GaS, two-dimensional (2D) nanosheet, -0.8% uniaxial strain in its plane, at right angles to a shortest lattice vector; PET-OMat-S (machine-learned potential); total energy per atom referenced to zero strain 0.421 meV atom⁻¹; uniaxial stress as force per unit width (positive for tension) -0.602 N/m
AlSb, on the lattice of GaSb; PBE; incompressibility 50 GPa; vs lab value: unstrained AlSb (F-43m): bulk modulus 56 GPa
hexagonal close-packed Pd, +2.25% shear strain between [1-100] and [0001]; MEAM (force field) (remark: without LO-TO splitting); highest phonon wavenumber at q = 0 (without LO–TO splitting) 192 cm-1
NbNO (I4_1md, #109), +1.5% biaxial strain in the (001) plane; HSE06@PBE; calculated lowest direct band-gap energy E_dir 2.766 eV; vs lab value: NbNO (P21/c): band gap 2.1 eV (film)
Mg4CdO5 (Immm, #71), at 4 GPa; PBEsol; lowest zone-center optical phonon frequency (negative if imaginary) 107.7 cm-1
Cr2MnSb3 (P-3m1, #164), +1% biaxial strain in the (0001) plane; PBEsol; atomic volume 19.3 Å^3/atom
Bi2AlRuO6 (R3, #146); PBE; atomic volume 12.0 Å^3/atom
WCoAl10 (R-3, #148); PET-OMat-S (machine-learned potential); incompressibility 115 GPa